Simulation summary

Formula; Space group; Case; Method; Remark; Result; lab value
Sr3Al2Ge4; C2/m; electron transport; r2SCAN + SOC; The undoped crystal's own electrons and holes change the coefficient by 10 μV/K or more up to 10¹⁹ per cm³ at 300 K, up to 10²⁰ at 600 K and up to 10²⁰ at 900 K, and the second set's often at heavier doping and lower temperature too. Those values, of which some even have their sign reversed, hang on the overlap, and on giving electrons and holes the same relaxation time. r2SCAN can close a real gap. HSE06 gives these bands no gap; "maximum S²σ/τ at 300 K 14 ×10¹⁰ W/(m K² s); maximum S²σ/τ at 600 K 38 ×10¹⁰ W/(m K² s); maximum S²σ/τ at 900 K 62 ×10¹⁰ W/(m K² s)"; -
CuAlTeS; Cc; -; r2SCAN meta-GGA; -; "maximum longitudinal piezoelectric stress coefficient 0.16 C m⁻²; maximum longitudinal piezoelectric strain coefficient 2.1 pC/N; max. piezo charge constant d (shear mode) 2.9 pC/N; hydrostatic d coefficient magnitude 0.7 pC/N; largest longitudinal piezoelectric voltage constant 24.8 mV m/N; maximum thickness-mode electromechanical coupling coefficient k_t² 0.3 %"; -
Y2Pt2In; P4/mbm; -; PBEsol + SOC; -; "resistivity temperature coefficient α at 300 K 0.34 % per K; 77 K resistivity 9.7 μΩ cm; electrical resistivity ρ at 300 K of a 8 nm wire oriented along the most favourable of the three axes 45 μΩ cm; current-weighted carrier mean free path ℓ (300 K) 4.0 nm; Drude scattering time τ at 300 K 7.2 fs; κe (Wiedemann–Franz, 300 K) 16 W m-1 K-1"; -
BiNbO4; C2/c; evaluated at temperature T = 300 K; r2SCAN meta-GGA; -; "lattice thermal conductivity 1.7 W m-1 K-1; lattice thermal conductivity κl in the absence of isotopic disorder 1.7 W m-1 K-1; phonon thermal conductivity for a grain size of 100 nm 1.6 W m-1 K-1; lattice thermal diffusivity (D_lat) 0.68 mm²/s; volumetric heat capacity at constant volume 2.51 MJ/(m³ K); heat-capacity-weighted phonon–phonon linewidth in per cent of frequency 6.9"; -
V2Fe3Ge2; R3m; evaluated at temperature T = 300 K; r2SCAN meta-GGA; -; "heat-carrier mean free path (median) 47 nm; median heat-carrier speed 3.6 km s⁻¹; median lifetime of heat-carrying phonons 12 ps"; -
CdZnO2; P-4m2; -; r2SCAN meta-GGA; -; directionally averaged high-frequency permittivity 6.34; -
Nb2Ir2GaSb; I-42d; -; r2SCAN meta-GGA; without LO-TO splitting; highest optical phonon frequency at Γ 257 cm-1; -
BiGaS3; Ama2; holes; r2SCAN + SOC; -; "thermopower at 600 K for a doping level of 1e+18 cm⁻³ 712 uV/K; thermopower at 600 K for a doping level of 1e+19 cm⁻³ 514 uV/K; thermopower at 600 K for a doping level of 1e+20 cm⁻³ 318 uV/K; thermopower at 600 K for a doping level of 1e+21 cm⁻³ 134 uV/K"; -
Bi2Sn4Se7; C2/m; -; r2SCAN + SOC; The undoped crystal's own electrons and holes change the coefficient by 10 μV/K or more up to 10²⁰ per cm³ at 300 K, up to 10²⁰ at 600 K and up to 10²¹ at 900 K, and the second set's often at heavier doping and lower temperature too. Those values, of which some even have their sign reversed, hang on the overlap, and on giving electrons and holes the same relaxation time. r2SCAN can close a real gap. HSE06 gives these bands no gap; "intrinsic conductivity per unit relaxation time (σ/τ) along the best-conducting principal axis at T = 300 K 20 ×10¹⁸ per Ω m s; intrinsic conductivity per unit relaxation time (σ/τ) along the best-conducting principal axis at T = 600 K 37 ×10¹⁸ per Ω m s; intrinsic conductivity per unit relaxation time (σ/τ) along the best-conducting principal axis at T = 900 K 51 ×10¹⁸ per Ω m s; σ2/τ (undoped, 300 K) 7.9 ×10¹⁸ per Ω m s; σ2/τ (undoped, 600 K) 14 ×10¹⁸ per Ω m s; σ2/τ (undoped, 900 K) 19 ×10¹⁸ per Ω m s"; -
Mn2SiO3(OH)2·H2O; Pca2_1; -; r2SCAN+U+rVV10 and HSE06; -; static dielectric constant κ 7.5; -
Ba2Co2ClF7; P2_1/m; evaluated at temperature T = 300 K; r2SCAN+U; -; "50% thermal conductivity accumulation frequency at 100 nm grain size 49 cm-1; 90% thermal conductivity accumulation frequency at 100 nm grain size 288 cm-1"; -
pyrite PtN2; -; -; r2SCAN meta-GGA; without LO-TO splitting; highest optical phonon frequency at Γ 900 cm-1; highest zone-centre phonon = 892 cm⁻¹ (Raman)
Sr4PtO6; R-3c; -; r2SCAN meta-GGA; -; "S11 + S12 at 0 K 5.21 1/TPa; S13 at 0 K -1.55 1/TPa; S33 at 0 K 5.63 1/TPa"; -
Rh2O3(II)-type Ga2O3; -; -; r2SCAN meta-GGA; -; ωLO,max 708 cm-1; -
Mo2O5; Pmmn; evaluated at temperature T = 600 K; r2SCAN+U+rVV10; -; "heat-carrier mean free path (median) 11 nm; median heat-carrier speed 3.1 km s⁻¹; median lifetime of heat-carrying phonons 3.8 ps"; -
Zn(OH)2; P2_12_12_1; -; r2SCAN meta-GGA; -; "energy above hull (E_hull) 0.0 meV atom⁻¹; energy of cohesion 3.65 eV atom⁻¹; density 3.15 g/cm³"; density = 3.05 g/cm³ (288 to 298 K)